When Na2ZnSiSe4 in C2 is calculated with HSE06, the calculated band gap is 3.35 eV.

When monoclinic TlNbOBr4 in C2 is calculated with vdW-DF3-opt2, the formation enthalpy is -1.30 eV per atom.

When monoclinic Hf2GeO6 in C2/c is calculated with PBE, the ρ_calc is 8.76 g cm⁻³, the energy relative to competing phases is 76 meV/atom and the energy of cohesion is 6.69 eV per atom.

When tetragonal Cs2AlH5 in P4/mmm is calculated with r2SCAN, the magnetic moment per atom is 0.00 Bohr magnetons per atom.

When monoclinic Sr2CaWO6 in C2/m is calculated with HSE06, the calculated band gap is 4.55 eV. Measurements on Sr2CaWO6 (double perovskite, P21/c) find a band gap of 3.51 eV (powder, optical gap quoted from earlier work).

We ran r²SCAN+U on monoclinic CoThI5Br in C2/m and found that its volume per atom is 46.4 Å³ per atom.

When hexagonal KCrF4 in P-62m is calculated with r2SCAN, the ρ_calc is 3.08 g cm⁻³, the energy relative to competing phases is 33 meV/atom and the energy of cohesion is 4.43 eV per atom.

We ran r²SCAN+U on rhombohedral nickel dioxide in R-3m and found that its ρ_calc is 4.89 g cm⁻³ and its energy relative to competing phases is 144 meV/atom.

We ran r2SCAN on monoclinic CsGaHP3O10 in C2 and found that its formation enthalpy is -2.27 eV per atom.

We ran r2SCAN on tetragonal CoMn5N4 in P4/mmm and found that its formation enthalpy is -0.49 eV per atom.

We ran r2SCAN on orthorhombic BaCrO2 in Cmcm and found that its magnetic moment per atom is 0.00 Bohr magnetons per atom.

When rhombohedral Co2ClF3 in R-3m is calculated with r²SCAN+U, the maximum local magnetic moment is 2.65 Bohr magnetons and the magnetisation μ0M is 0.75 T.

When trigonal BaTiTeO6 in P-31c (nonmagnetic calculation) is calculated with PBE, the calculated band gap is 2.41 eV.

When trigonal Ni3V2S6 in P-31m is calculated with r2SCAN, the formation enthalpy is -0.80 eV per atom.

When LiEu2Ge3 in C2/m is calculated with r2SCAN, the volume per atom is 22.9 Å³ per atom. In the lab, LiEu2Ge3 (Pnnm) shows a volume of 24.29 Å³/atom (293 K, diffraction).

We ran r2SCAN on hexagonal rubidium hexafluorogermanate in P63mc and found that its calculated minimum direct energy gap is 7.29 eV.

We ran r2SCAN on cubic LuW in Pm-3m and found that its magnetic moment per atom is 0.00 Bohr magnetons per atom.

When monoclinic Hf5Sn2Te2S10 in C2/m (nonmagnetic calculation) is calculated with r²SCAN+rVV10, the volume per atom is 26.2 Å³ per atom.

When tetragonal BaLuF5 in P4/mmm is calculated with DD-r²SCANH with spin-orbit coupling, the offset of the lowest direct gap above the band gap computed with DD-r²SCANH is 0.16 eV.

We ran r²SCAN+rVV10 on monoclinic RbLa2CuS6 in C2/m and found that its formation enthalpy is -1.59 eV per atom.

We ran r2SCAN on orthorhombic vanadium oxydibromide in Imm2 (bands: r2scan) and found that its frontier d-electron bandwidth W is 0.69 eV, its magnitude of the largest tight-binding hopping matrix element of the frontier d bands is 0.146 eV, its effective lattice dimensionality set by the strong intersite hopping amplitudes is 1 and its spread of the on-site energies of the frontier d orbitals is 0.00 eV.

When ScMnSi in Pnma is calculated with r2SCAN, the magnetic moment per atom is 0.00 Bohr magnetons per atom.

When orthorhombic Mg2CoFeO4 in Imma is calculated with r²SCAN+U, the ρ_calc is 4.90 g cm⁻³ and the energy relative to competing phases is 40 meV/atom.

When hexagonal CaZnPb in P63mc is calculated with r2SCAN, the formation enthalpy is -0.49 eV per atom.

When triclinic CuFe(CO3)2 in P-1 is calculated with r²SCANh, the formation enthalpy is -1.39 eV per atom.

We ran r²SCAN+U+rVV10 on monoclinic HgMnWBr7 in C2 and found that its ρ_calc is 5.47 g cm⁻³.

We ran r²SCAN+rVV10 on FeCl3 in P-62c and found that its calculated band gap is 1.34 eV.

We ran r2SCAN on UAsSe in P4/nmm and found that its ρ_calc is 9.37 g cm⁻³, its energy relative to competing phases is -79 meV/atom, its energy of cohesion is 4.96 eV per atom and its density of states at the Fermi energy is 0.54 per eV per atom. In the lab, UAsSe (P4/nmm) shows a density of 9.831 g/cm³ (PbFCl type, X-ray diffraction).

When monoclinic manganese tungstate in Cc is calculated with r²SCAN+U, the magnetic moment per atom is 0.00 Bohr magnetons per atom.

We ran r2SCAN on LaAlH6 in R-3m and found that its volume per atom is 9.7 Å³ per atom.

When cubic Re3Al in Pm-3n is calculated with PBE, the formation enthalpy is 0.05 eV per atom.

We ran r²SCAN linear response on tetragonal RbCrF3 perovskite in I4/mcm (transition: Néel) and found that its width of the magnon spectrum calculated by linear response is 47 meV and its magnon velocity from linear response is 3.2 km s⁻¹.